Calculations on Na$_3$MgNi$_4$O$_8$ (space group C2/m, no. 12) with r2SCAN yield a volume per atom of 9.5 Å3/atom.
Calculations on LiBrO$_4$ (space group I$\bar{4}$, no. 82) with r2SCAN yield a volume per atom of 16.8 Å3/atom.
Calculations on Th$_2$MnSi$_3$ (space group P6/mmm, no. 191) with r2SCAN yield a volume per atom of 20.6 Å3/atom.
With r2SCAN, we obtain for Na4BaO3 (space group I-4m2) a volume per atom of 16.9 Å3/atom.
With r2SCAN, we obtain for IrGe (space group P6$_3$/mmc, no. 194) a volume per atom of 16.2 Å3/atom. In experiments on IrGe (Pnma), the volume is 15.37 Å³/atom (diffraction).
Calculations on LiMgGeSe3 (space group P-31m) with HSEsol yield a volume per atom of 21.2 Å3/atom.
Calculations on LuBiCl$_6$ (space group Pmn2$_1$, no. 31) with r2SCAN+rVV10 yield a volume per atom of 24.0 Å3/atom.
Calculations on NaLu$_5$C$_2$O$_4$ (space group C2/m, no. 12) with r2SCAN yield a volume per atom of 13.6 Å3/atom.
Calculations on KTaS3 (space group Cmc21) with r2SCAN+rVV10 yield a volume per atom of 26.7 Å3/atom.
Calculations on NaHf$_2$NF$_6$ (space group C2/m, no. 12) with HSE06 yield a volume per atom of 11.8 Å3/atom.
Calculations on LiTaF$_6$ (space group R$\bar{3}$, no. 148) with r2SCAN yield a volume per atom of 13.3 Å3/atom.
Calculations on Pb$_3$Be$_3$(TeO$_6$)(PO$_4$)$_2$ (space group P321, no. 150) with r2SCAN+rVV10 yield a volume per atom of 11.7 Å3/atom.
With r2SCAN, we obtain for LiNiO$_2$ (space group P$\bar{1}$, no. 2) a volume per atom of 8.1 Å3/atom.
Calculations on CoHf$_2$N$_2$ (space group I4/mmm, no. 139) with r2SCAN yield a volume per atom of 11.7 Å3/atom.
With r2SCAN+rVV10, we obtain for Ba$_2$Eu$_2$Sb$_2$O (space group I4/mmm, no. 139) a volume per atom of 31.5 Å3/atom.
With HSE06, we obtain for KBe(CO$_3$)F (space group P3c1, no. 158) a volume per atom of 12.8 Å3/atom.
With r2SCAN, we obtain for LuMg$_2$RuO$_6$ (space group P1, no. 1) a volume per atom of 11.2 Å3/atom.
Calculations on Mn$_3$Rh (space group Immm, no. 71) with r2SCAN yield a volume per atom of 14.0 Å3/atom.
With r2SCAN, we obtain for Cs$_2$NaFe$_3$O$_6$ (space group C2, no. 5) a volume per atom of 17.0 Å3/atom.
Calculations on Be$_2$SiO$_4$ (space group I$\bar{4}$2d, no. 122) with PBE yield a volume per atom of 8.3 Å3/atom. In experiments on Be2SiO4 (R-3), the volume is 8.85 Å³/atom (diffraction).
With PBE, we obtain for Ca$_3$SnN (space group Pm$\bar{3}$m, no. 221) a volume per atom of 23.6 Å3/atom.
With r2SCAN+rVV10, we obtain for K$_2$CrCl$_4$ (space group C2/m, no. 12) a volume per atom of 31.4 Å3/atom.
With PBE, we obtain for Fe$_6$AlSi (space group P4/mmm, no. 123) a volume per atom of 11.4 Å3/atom.
With PBE, we obtain for Li$_8$Pd$_9$Pb$_3$ (space group C2/m, no. 12) a volume per atom of 17.9 Å3/atom.